Computed values

Task: estimate the TASK result for a neutral Ca-on-Sc antisite defect in Ca-Sc-Pt-Al compound CaScPt2Al [I-4m2] (periodic cell with 45 atoms).
Answer: density of electronic states g(E) within roughly 0.4 eV on either side of the Fermi level 0.469 states/eV per atom

Q: What does HSE give for a neutral Ba vacancy in Ba4SrCa3 [P4/mmm] (32-atom cell)?
A: The density of electronic states g(E) within roughly 0.4 eV on either side of the Fermi level is 1.369 states/eV per atom.

Task: estimate the r²SCAN+SOC result for Cu replacing Ru in pyrite-type RuO2 (1 of 8 replaced).
Answer: density of electronic states g(E) within roughly 0.4 eV on either side of the Fermi level 0.567 states/eV per atom

Task: estimate the TM result for the Au-In-Sn compound AuInSn [P6_3mc].
Answer: density of electronic states g(E) within roughly 0.4 eV on either side of the Fermi level 0.414 states/eV per atom

Q: What does r²SCAN give for ordered Y2GaSn1.5Ge0.5 [Cm]?
A: The density of electronic states g(E) within roughly 0.4 eV on either side of the Fermi level is 0.470 states/eV per atom, the G_VRH is 33.99 GPa, the Hill-averaged Young's modulus is 87.73 GPa, the mixing energy relative to Y2GaGe2 and Y2GaSn2 in the Immm structure is 18.30 meV atom⁻¹, the VRH Poisson's ratio is 0.291 and the longitudinal wave speed cL in a polycrystal is 4.293 km/s.

Q: What does vdW-DF3-opt1 give for Pb substituting for In in Nb4InGaB2 [P-6m2] (1 in 4)?
A: The density of electronic states g(E) within roughly 0.4 eV on either side of the Fermi level is 0.352 states/eV per atom.

Task: estimate the r²SCAN result for a neutral Ca-on-Sr antisite defect in ordered Sr0.5Ca0.5RuGe [P4mm] (periodic cell with 24 atoms).
Answer: density of electronic states g(E) within roughly 0.4 eV on either side of the Fermi level 0.390 states/eV per atom

Q: What does r²SCAN give for a neutral Al monovacancy (site 2 of 3) in Ti-Ru-Al compound TiRu6Al5 [I4/mmm] (periodic cell with 24 atoms) (remark: doubtful)?
A: The density of electronic states g(E) within roughly 0.4 eV on either side of the Fermi level is 0.804 states/eV per atom.

Q: What does GGA-PBEsol give for RbMnAs (rubidium manganese arsenide) [P4/nmm]?
A: The density of electronic states g(E) within roughly 0.4 eV on either side of the Fermi level is 0.438 states/eV per atom and the largest single-site spin moment (m_max) is 3.250 μB.
In the lab, it shows an ordered moment of 4.05 μB (powder, for Mn, 10.6 K, neutron diffraction).

Q: What does HSE12 give for Li substituting for Pd (site 1 of 3) in Ba4Pd3Cu [Pmm2] (1 in 12)?
A: The density of electronic states g(E) within roughly 0.4 eV on either side of the Fermi level is 0.429 states/eV per atom.

Q: What does r²SCAN+SOC give for Ti substituting for Ta (site 2 of 3) in Ta3Nb2VC6 [P3m1] (1 in 12) (remark: doubtful: the cells may differ in a second way, such as a distortion that only some of them made, so their differences needn't come from the stated change)?
A: The density of electronic states g(E) within roughly 0.4 eV on either side of the Fermi level is 0.352 states/eV per atom.

Q: What does HSE give for Cu replacing Ag in Ba-Mg-Ag compound Ba3MgAg2 [P4/mmm] (1 of 8 replaced)?
A: The density of electronic states g(E) within roughly 0.4 eV on either side of the Fermi level is 0.803 states/eV per atom.

Task: estimate the HSE result for a neutral Sn monovacancy (5-fold site) in La-Ir-Al-Sn compound La2Ir4AlSn3 [P-4m2] (periodic cell with 30 atoms).
Answer: density of electronic states g(E) within roughly 0.4 eV on either side of the Fermi level 0.531 states/eV per atom

Task: estimate the HSE result for Li substituting for Ag in AgAu2InSb2 [P-4m2] (1 in 4).
Answer: density of electronic states g(E) within roughly 0.4 eV on either side of the Fermi level 0.284 states/eV per atom

Q: What does GGA-PBEsol give for Cd replacing Ga (2-fold site) in Co-Ga compound CoGa5 [I4/mcm] (1 of 20 replaced)?
A: The density of electronic states g(E) within roughly 0.4 eV on either side of the Fermi level is 0.442 states/eV per atom.

Q: What does HSEsol give for a neutral Ag vacancy in Pd6NiAg [P4/mmm] (32-atom cell)?
A: The density of electronic states g(E) within roughly 0.4 eV on either side of the Fermi level is 0.470 states/eV per atom, the spin polarization around the Fermi energy is -52.41 %, the net spin magnetisation per cell is 13.47 μB and the largest single-site spin moment (m_max) is 1.470 μB.